DFT results

Formula & Symmetry & System & Functional & Remark & Result & lab value \\
\hline
MnTe (manganese(II) telluride) & P6$_{3}$/mmc & (11$\bar{2}$0) surface plane, 8.3 Å thick film & GGA-PBEsol & not the ground state & density of states within about 0.4 eV of the Fermi energy 0.914 states/eV per atom; spin polarization ratio near the Fermi energy -17.43 %; largest atomic spin magnetic moment 3.672 μB & - \\
AuCuSn$_{8}$ & C222 & (100) surface plane, 6.4 Å thick film & WC & - & electron work function 4.0 eV & - \\
Co$_{2}$PtNiSi$_{4}$ & Pm & - & GGA-PBEsol & - & density of states within about 0.4 eV of the Fermi energy 0.282 states/eV per atom & - \\
H$_{2}$FeO$_{2}$ & P$\bar{3}$m1 & - & vdW-DF & - & cell volume per atom 9 Å3/atom & H2FeO2 (Cmcm): volume 7.45 Å³/atom (diffraction) \\
Ti3Mo4 & C2/m & (110) surface, 12.7 Å film & optB88-vdW & - & electron work function 4.5 eV & - \\
ordered WGe$_{0.25}$Si$_{1.75}$ & Amm2 & - & DFT-LDA & - & density of states within about 0.4 eV of the Fermi energy 0.145 states/eV per atom & - \\
zinc-blende AlAs & F-43m & Si substituting for As, 1 in 27 & r2SCAN meta-GGA & - & unit cell dimension a 5.680 angstrom; mean distance between the dopant and its 4 nearest neighbours 2.430 angstrom; relative change in volume per atom 0.138 % & - \\
Cu2InGaO4 & P-3m1 & Hg substituting for Ga, 1 in 4 & PBE+D3(BJ) & doubtful: it includes the strain energy of another functional's geometry & substitution energy 4.2 eV & - \\